| crystal | symmetry | case | method | remark | volume [Å³ per atom] | observed |
|---|---|---|---|---|---|---|
| inverse Heusler Mn2CoAl | - | - | DFT (PBEsol) | doubtful | 11.3 | - |
| C10H12P2 | P-1, No. 2 | - | r²SCAN+D3(BJ) | - | 10.3 | - |
| CuAl2-type dimolybdenum boride | - | ε_biax = +3% in the (100) plane | DFT (PBEsol) | - | 12.4 | unstrained Mo2B (I4/mcm): volume = 12.15 Å³/atom (diffraction) |
| ZrPt5Ag2 | I4/mmm, No. 139 | - | DFT (PBEsol) | - | 15.9 | - |
| hexagonal dipalladium silicide | - | - | r²SCAN+rVV10 | - | 14.0 | volume = 13.94 Å³/atom (diffraction) |
| C18H14O2S2 | P-1, No. 2 | - | r²SCAN+D3(BJ) | - | 10.2 | volume = 10.94 Å³/atom (293 K, diffraction) |
| Fe3TlGe2 | P6/mmm, No. 191 | - | DFT (r2SCAN) | not the ground state; doubtful | 16.0 | - |
| Hf2TiGe2 | P4/mbm, No. 127 | - | BEEF-vdW | - | 18.1 | - |